r2SCAN+rVV10 run on Sr2Sn2Bi (Cmmm) finished: CIELAB lightness L* = 75, CIELAB red-green coordinate a* = -4, colour coordinate b* = 2, chroma in the CIE L*a*b* colour space = 4
r²SCAN run on tetragonal Y5CuAg4 (P4/mmm) finished: C_abs/V of a small sphere in water (400–700 nm) = 33 μm²/μm³, C_abs/V of a small sphere in water (700–1350 nm) = 7.2 μm²/μm³
r²SCAN run on monoclinic Y5Ga3 (C2/m) finished: 4d-projected electron count per Y site in the occupied bands = 1.9, occupied Y 4d band centre relative to EF = -1.33 eV, 4s-projected electron count per Ga site in the occupied bands = 1.2, occupied Ga 4s band centre relative to EF = -5.97 eV, 4p-projected electron count per Ga site in the occupied bands = 2.6, occupied Ga 4p band centre relative to EF = -1.37 eV
r²SCAN run on monoclinic Hf4Pd2In5 (P2/m) finished: 5d-projected electron count per Hf site in the occupied bands = 3.0, occupied Hf 5d band centre relative to EF = -2.42 eV, 4d-projected electron count per Pd site in the occupied bands = 9.1, occupied Pd 4d band centre relative to EF = -4.31 eV, 5s-projected electron count per In site in the occupied bands = 1.1, occupied In 5s band centre relative to EF = -6.07 eV
r2SCAN+rVV10 run on monoclinic LiTlScBr5 (C2/c) finished: Bader partial charge averaged over Li sites = 0.90 e, Bader partial charge averaged over Tl sites = 0.73 e, Bader partial charge averaged over Sc sites = 1.93 e, Bader partial charge averaged over Br sites = -0.71 e
r²SCAN run on monoclinic Li4RhIn (P21/m) finished: Im ε_inter at ħω = 0.5 eV = 46, Im ε_inter at ħω = 0.75 eV = 31, Im ε_inter at ħω = 1 eV = 35, Im ε_inter at ħω = 1.25 eV = 26, Im ε_inter at ħω = 1.5 eV = 21, Im ε_inter at ħω = 2 eV = 13
r²SCAN run on tetragonal CoRh3Ir12 (P4/mmm), 193Ir Mössbauer spectrum finished: mean isomer shift δ with respect to metallic iridium = 0.28 mm/s
r²SCAN run on tetragonal CrRu3Ga2 (P4/mmm) finished: (ρλ)_max (worst transport axis) = 18.0 ×10⁻¹⁶ Ω m², current spin polarisation P = -19 %
r²SCAN run on rhombohedral SrPdPtIn (R3m) finished: mean atoms-in-molecules (AIM) basin volume for Sr = 20.1 Å3, mean atoms-in-molecules (AIM) basin volume for Pd = 24.9 Å3, mean atoms-in-molecules (AIM) basin volume for Pt = 28.8 Å3, mean atoms-in-molecules (AIM) basin volume for In = 22.0 Å3
r²SCAN run on orthorhombic Mg2Co5CuB2 (Pbam) finished: formation enthalpy = -0.04 eV/atom
HSE06 run on orthorhombic TaS2Br (Cmcm) finished: calculated energy gap = 1.12 eV
HSE06 run on monoclinic Rb2Rh2NpS6 (C2/m) finished: calculated energy gap = 2.11 eV
r²SCAN run on orthorhombic SmNiGa4 (Cmcm) finished: R at λ = 450 nm = 59 %, R at λ = 550 nm = 58 %, R at λ = 633 nm = 61 %, R at λ = 650 nm = 61 %
r²SCAN run on rhombohedral Na3Sc3SnO8 (R-3m) finished: effective hole mass parallel to the ab plane = 3.1 m_e, hole effective mass along the c axis = 7.0 m_e
r²SCAN run on cubic GdCu5 (F-43m) finished: volume per atom = 14.3 A^3/atom [expt.: GdCu5 (P6/mmm): volume = 14.93 Å³/atom (diffraction)]
r²SCAN run on orthorhombic CaMgAuAl (Cmc21) finished: (ρλ)_max (worst transport axis) = 22.1 ×10⁻¹⁶ Ω m²
r²SCAN run on tetragonal BaIn (I4/mmm) finished: volume per atom = 37.5 A^3/atom
r²SCAN run on monoclinic CaBO2(OH) (P21) finished: electron band mass = 0.55 m_e
r2SCAN+U run on LiCoPO4 (Pnma) finished: electron band mass = 20.00 m_e
r2SCAN+rVV10 shifted to the HSE06 gap run on monoclinic thallium(I) hexachloroosmate(IV) (Tl2OsCl6) (C2/m) finished: calculated absorption threshold measured from the band-gap energy = 0.11 eV, direct absorption onset at α = 10 μm⁻¹ = 1.53 eV, optical absorption coefficient for vertical transitions at a wavelength of 589 nm = 2.0 per μm, ideal solar cell efficiency η (thickness L = 0.5 μm, direct absorption) = 21.1 %
r2SCAN+rVV10 run on orthorhombic Sr2SnSe3 (Immm) finished: Vzz(Sr) = -0.83 ×10²¹ V/m², strontium electric field gradient (EFG) asymmetry parameter = 0.29, magnitude of CQ(Sr) = 6.11 MHz, highest Sr NQR frequency = 1.01 MHz, Vzz(Sn) = -2.10 ×10²¹ V/m², tin electric field gradient (EFG) asymmetry parameter = 0.26
r2SCAN+rVV10 shifted to the HSE06 gap run on triclinic BaB2Te2S6 (P-1) finished: calculated absorption threshold measured from the band-gap energy = 0.08 eV, direct absorption onset at α = 10 μm⁻¹ = 1.42 eV, ideal solar cell efficiency η (thickness L = 0.5 μm, direct absorption) = 30.6 %
r2SCAN+U shifted to the HSE06 gap run on monoclinic Sr2NbMoO6 (C2/m) finished: calculated absorption threshold measured from the band-gap energy = 0.96 eV, direct absorption onset at α = 10 μm⁻¹ = 2.50 eV, optical absorption coefficient for vertical transitions at a wavelength of 589 nm = 0.080 per μm, ideal solar cell efficiency η (thickness L = 0.5 μm, direct absorption) = 8.7 %
r²SCAN run on orthorhombic AgC3O4N (Pbca) finished: distance between the nearest carbon and oxygen atoms = 1.23 Å, distance between the nearest oxygen and nitrogen atoms = 1.23 Å, distance between the nearest carbon and nitrogen atoms = 1.41 Å, distance between the nearest silver and oxygen atoms = 2.35 Å
r²SCAN run on tetragonal Zr5Ru4Ir (P4/mmm) finished: formation enthalpy = -0.75 eV/atom
r2SCAN+rVV10 shifted to the HSE06 gap run on monoclinic RbAlS3 (Cc) finished: na(589 nm) = 1.90, refractive index nb at 589 nm = 1.97, refractive index along c* at a wavelength of 589 nm = 2.12
r²SCAN run on tetragonal La8SnGe5 (I-4) finished: (ρλ)_max (worst transport axis) = 894 ×10⁻¹⁶ Ω m²
r²SCAN run on infinite-layer SrCuO2 (P4/mmm) finished: net magnetic moment μ = 0.00 Bohr magnetons per atom
r2SCAN+rVV10 run on La4CoBiSb (Cmcm), 121Sb Mössbauer spectrum finished: antimony isomer shift referenced to InSb = 1.33 mm/s, Sb quadrupole coupling constant = 1.16 mm/s, Vzz(Sb) = -2.65 ×10²¹ V/m², antimony electric field gradient (EFG) asymmetry parameter = 0.11
r²SCAN run on rhombohedral Mg4PdPt2Ag (R-3m) finished: elastic constant C11 = 178 GPa, elastic constant C12 = 82.7 GPa, elastic constant C13 = 63.0 GPa, elastic constant C33 = 198 GPa, elastic constant C44 = 27.9 GPa, elastic constant C14 = -27.5 GPa
r²SCAN run on monoclinic Ba2Pt2Ge (C2/c) finished: CIELAB lightness L* = 76, CIELAB red-green coordinate a* = -2, colour coordinate b* = 7, chroma in the CIE L*a*b* colour space = 8
r²SCAN run on Y6Mg23Cu (Fm-3m) finished: formation enthalpy = -0.09 eV/atom